First-principles data

With PET-MAD-S 1.6 (machine-learned potential), we obtain for SnGeSi5C3 (Cm, #8) a volume of 15.0 Å3/atom.

With LDA, we obtain for a nanosheet of Sn2WMo2S10 (Cm, #8) (2L) an EA of 5.59 eV.

With r2SCAN, we obtain for cubic BaZrO3 a unit-cell parameter a of 4.205 Å, a crystallographic density Dx of 6.176 g/cm³, a mean nearest-neighbor separation of 2.277 Å and an average distance d_avg from Zr to the 6 nearest atoms of 2.103 Å. In experiments on it, a = 4.193 Å (polycrystal, X-ray diffraction) and the density is 6.232 g/cm³ (perovskite type, X-ray cell volume).

With LDA, we obtain for a nanosheet of Bi2Te3 (R3m, #160) (3L) a cleavage energy Ecl of 0.28 J m-2.

Calculations on zinc substituting for silicon (ZnSi) (site 1 of 2) in keatite (SiO2) (1 out of 12) with HSE06 yield a computed maximum gap around the Fermi energy of 4.112 eV, a computed energy gap between occupied and unoccupied states of 2.267 eV, a net spin magnetic moment per cell of 2 μB and a largest on-site spin moment of 0.416 μB. Measurements on undoped SiO2 (phase not stated) find a band gap of 9.0 eV (indirect).

Calculations on InGa5Al2P2As6 (Fmm2) with r2SCAN yield a harmonic mean of the directional hole effective masses of 0.183 m_e and an excess enthalpy over a mechanical mixture of Pmm2 In3AlPAs3 and Pmm2 Ga3AlPAs3 of 8.629 meV per atom.

With r2SCAN, we obtain for a neutral Cu vacancy in HfAuCu4 (F-43m) (24-atom cell) an average DOS within approximately ±0.4 eV of the Fermi level of 0.398 states/eV per atom.

With LDA, we obtain for Ti3Co2Cu (P4/mmm, #123) an average DOS within approximately ±0.2 eV of the Fermi level of 1.169 states/eV per atom and a largest on-site spin moment of 0.001 μB.

Calculations on the CaMg5Ag2(100) surface (Immm, #71) (7.2-Å-thick slab) with AM05 (remark: doubtful: it includes the strain energy of another functional's geometry) yield a surface formation energy of 0.92 J m-2.

With MS-B86bl, we obtain for In substituting for Mg (14-fold site) in Mg4Zn3 (P6/mmm) (1 in 24) an average DOS within approximately ±0.4 eV of the Fermi level of 0.312 states/eV per atom.

With PBEsol, we obtain for yttrium substituting for tantalum (YTa) in Ba3SrTa2O9 (P-3m1, #164) (1 out of 4) a net spin magnetic moment per cell of 1.988 μB and a largest on-site spin moment of 0.547 μB.

Calculations on Cs4Te5Se (Cm, #8) with PBEsol yield a formation energy of -0.74 eV/atom.

With r²SCAN+D3(BJ), we obtain for aluminum substituting for gallium (AlGa) in hexagonal GaS (1 out of 16) a unit-cell parameter a of 3.579 Å, a lattice parameter c of 15.52 Å, a mean dopant-site bond length (CN = 4) of 2.335 Å and a change in cell volume per atom of 0.071 %.

Calculations on TaIr8 (I4/mmm) with SevenNet-l3i5 (machine-learned potential) yield a lowest ω_opt(Γ) (< 0 if imaginary) of 85.75 cm⁻¹.

With r²SCAN+rVV10, we obtain for the Ag2GeSSe2(010) surface (Cmc21, #36) (3.6-Å-thick slab) an EA of 3.72 eV.

With PBEsol, we obtain for ZrTi2Te4 (C2/m, #12) a volume of 24.3 Å3/atom.

Calculations on a nanosheet of AgNCO (P21/m, #11) (1L) with vdW-DF-C09 yield an ionisation energy of 7.10 eV.

With HSE06, we obtain for Sc3CoZn2 (P4/mmm) (remark: doubtful: it includes the strain energy of another functional's geometry) a formation energy of -0.43 eV/atom.

With r2SCAN, we obtain for BaSr15 (P4/mmm, #123) an average DOS within approximately ±0.4 eV of the Fermi level of 1.251 states/eV per atom.

Calculations on the Ta2Mn(001) surface (I4/mmm, #139) (9.7-Å-thick slab) with r2SCAN yield a work function Φ of 4.35 eV.

Calculations on a neutral arsenic vacancy (VAs) in GaAl3P3As (Pm, #6) (32-site supercell) with r2SCAN yield an average displacement of first-nearest-neighbor atoms away from the defect site of -0.209 Å and a maximum atomic displacement in the host lattice of 0.351 Å.

With HSE06, we obtain for tin substituting for indium (SnIn) in InPO4 (I41/amd, #141) (1 out of 6) (remark: doubtful) a net spin magnetic moment per cell of 0.500 μB and a largest on-site spin moment of 0.180 μB.

With LDA, we obtain for In5P3As2 (R-3m, #166) an average DOS within approximately ±0.2 eV of the Fermi level of 0.493 states/eV per atom.

Calculations on silver substituting for palladium (AgPd) in TaPdCu4 (F-43m, #216) (1 out of 4) with r2SCAN yield a unit-cell parameter a of 6.763 Å, a mean dopant-site bond length (CN = 16) of 2.853 Å and a change in cell volume per atom of 0.791 %.

Calculations on the Cu8Ge(100) surface (I4/mmm, #139) (7.6-Å-thick slab) with PBEsol yield a surface formation energy of 1.72 J m-2.

Calculations on a neutral nitrogen vacancy (VN) (site 2 of 2) in Sc3Hf2ZrN6 (C2/m, #12) (36-site supercell) with r2SCAN yield an average displacement of first-nearest-neighbor atoms away from the defect site of 0.073 Å and a maximum atomic displacement in the host lattice of 0.100 Å.

Calculations on VNi7 (Amm2, #38) with PBEsol yield a computed energy band gap of 0.00 eV.

Calculations on Mg3NiIn3Ge2 (P31m, #157) with GAM yield an average DOS within approximately ±0.4 eV of the Fermi level of 0.387 states/eV per atom.

With AM05, we obtain for Pb substituting for Sn in Pd9Sn2Bi (P4/mmm) (1 in 4) (remark: doubtful: it includes the strain energy of another functional's geometry) a ΔE_sub of 0.99 eV.

With r2SCAN, we obtain for Sc8BiSbTe6 (Immm) an average distance d_avg from Bi to the 6 nearest atoms of 2.955 Å.

With HSE06, we obtain for the (11-20) surface of Cu4Al3 (R3m) (4.1 Å film) a work function Φ of 4.36 eV.

With vdW-DF-C09, we obtain for a sheet of Sr2SeBr2 (R-3m) (3 layers) a cleavage energy Ecl of 0.24 J m-2.